* Tl<sub>2</sub>CdSnTe<sub>4</sub> (I-42m, No. 121): HSE06+D3 volume per atom 30.6 Å3/atom [measured: volume = 32.02 Å³/atom (175 K, diffraction)]
* AlB2-type HfB<sub>2</sub> (P6/mmm, No. 191): derived from r2SCAN, and from the RPA on the lowest face (on RPBE's orbitals, with r2SCAN's relaxation) product of shear modulus and interatomic spacing divided by the surface energy in the random phase approximation 16.4
* Sc2AuZn (P4/mmm): r2SCAN+rVV10 density 7.84 g/cm3, formation energy ΔE<sub>cp</sub> relative to the most competing phases -9 meV/atom, atomisation energy per atom 4.13 eV/atom, density of states at the Fermi energy 0.37 per eV per atom
* Li3NbO4 (I-43m), (100) surface: HSE06, as a correction to r2SCAN HSE06 electron affinity 1.68 eV, HSE06 E<sub>vac</sub> − E<sub>VBM</sub> at the most stable surface 7.33 eV
* elpasolite Cs<sub>2</sub>NaGdBr<sub>6</sub>: r2SCAN incompressibility 18 GPa
* AgCu2SbSe4 (I-42m): r2SCAN minimum site-exchange energy of two unlike atoms 0.10 eV
* La16FeCu15Sb32 (I-42m): r2SCAN+rVV10 density 7.46 g/cm3, formation energy ΔE<sub>cp</sub> relative to the most competing phases 7 meV/atom, atomisation energy per atom 4.33 eV/atom, density of states at the Fermi energy 0.26 per eV per atom
* TiMn<sub>8</sub>Ni<sub>9</sub>Al<sub>18</sub> (C2/m, No. 12): r2SCAN largest atomic magnetic moment 3.11 μB, μ<sub>0M</sub> 0.56 T, Fermi-level spin polarization magnitude 5 %, ferromagnetic stabilization energy relative to the lowest competing magnetic order 15 meV per magnetic atom
* Al<sub>2</sub>TeSe<sub>4</sub> (I4/m, No. 87): r2SCAN+rVV10 elastic shear modulus 25 GPa, Young's modulus 56 GPa
* CoNiSb<sub>2</sub> (P-3m1, No. 164), (20-21) face: r2SCAN γ<sub>surf</sub> 0.97 J m⁻²
* LiNb<sub>8</sub>Rh<sub>23</sub> (P4/mmm, No. 123): r2SCAN formation energy from the elements -0.54 eV/atom
* Pb<sub>2</sub>O(SO<sub>4</sub>) (C2/m, No. 12): HSE06 calculated bandgap 4.29 eV